Simulation summary

HSE12s run on LaAlGe (space group I41md) finished: calculated electronic band gap = 0.00 eV; vs expt.: band gap 0 eV (a metal, no gap)
r2SCAN run on Zr₅SiN₈ (space group R-3m) finished: highest Γ-point phonon frequency of the simulation cell = 820.3 cm⁻¹
GFN1-xTB (tight binding) run on Pt (space group Fm-3m), +1% uniaxial strain along [001] finished: cell volume per atom = 17.3 Å³/atom; vs expt.: unstrained Pt (Fm-3m): volume 15.08 Å³/atom (diffraction)
HSE06 run on SnGe (space group Pmma), at 6 GPa finished: average DOS within approximately ±0.2 eV of the Fermi level = 0.020 states/eV per atom
PBEsol run on HfAsN (space group P4/nmm) finished: lowest optical-branch frequency at the BZ center (negative for an imaginary mode) = -158.6 cm⁻¹
MACE-MPA-0 (machine-learned potential) run on Cd₉InSb₂ (space group P-3m1) finished: cell volume per atom = 24.9 Å³/atom
HSE06 run on BaAl₅ (space group P6/mmm), lattice fixed to that of BaGa₅ finished: average DOS within approximately ±0.2 eV of the Fermi level = 0.425 states/eV per atom
HISS run on LaRu₂GeAs (space group I4mm) finished: lowest optical-branch frequency at the BZ center (negative for an imaginary mode) = 118.2 cm⁻¹
HSE06 run on Hf₂AlN (space group R-3m) finished: incompressibility = 160 GPa
r2SCAN run on NaLiPd3O4 (space group Imm2) (remark: doubtful) finished: average electron effective mass = 1.39 m0
GAM run on Ga₄AlAs₃Sb₂ (space group R3m) finished: lowest optical-branch frequency at the BZ center (negative for an imaginary mode) = 39.51 cm⁻¹
HISS run on Nb₃CrC₄ (space group Pm-3m) (remark: doubtful) finished: energy of mixing ΔE_mix (reference states: NbC and CrC, both in space group Fm-3m) = -49.92 meV atom⁻¹
vdW-DF-cx run on TiMoS₂Te₂ (space group P3m1) finished: cell volume per atom = 22.1 Å³/atom
MS1 run on TeCl3 (space group Cm) finished: calculated electronic band gap = 3.04 eV
HSE06 run on hexagonal gallium(III) phosphide finished: calculated electronic band gap = 2.20 eV; vs expt.: GaP (wurtzite, P63mc): band gap 2.13 eV (nanostructure, 4 K)
GW (G0W0 from PBEsol) run on HfTiGe₂O₈ (space group Pmmm) finished: calculated electronic band gap = 3.06 eV
PBEsol+DMFT run on wolframite-type nickel molybdate (remark: not the ground state) finished: calculated electronic band gap = 2.69 eV; vs expt.: band gap 1.7 eV (polycrystal, 295 K, optical reflectance edge)
r2SCAN run on Co5NiPt3 (space group P31m) finished: cell volume per atom = 12.6 Å³/atom
HSE06 run on YHOSe (space group P2₁/m), (001)-plane biaxial strain: -4.5%, cell clamped out of plane finished: lowest optical-branch frequency at the BZ center (negative for an imaginary mode) = 96.29 cm⁻¹
AM05 run on Sr₆SiGeO₂ (space group Imm2) finished: cell volume per atom = 25.3 Å³/atom
HSE06 run on BaCaIn₂Al₂Te₈ (space group P422), (001)-plane biaxial strain: -3%, cell clamped out of plane finished: calculated lowest direct bandgap = 1.701 eV
sX-LDA run on RhPt₂Zn₄ (space group I4/mmm) (remark: doubtful) finished: average DOS within approximately ±0.2 eV of the Fermi level = 0.281 states/eV per atom
HISS run on Ag3SO4F (space group P-43m), on the lattice of Ag3SeO4F finished: calculated lowest direct bandgap = 4.738 eV
r2SCAN run on HgP2 (space group I4122) finished: D_calc = 6.422 g/cc, mean nearest-neighbour distance = 2.345 Å, length of lattice vector a = 7.735 Å, unit-cell parameter c = 4.538 Å, mean bond length between the Hg site and its 4 nearest neighbours = 2.646 Å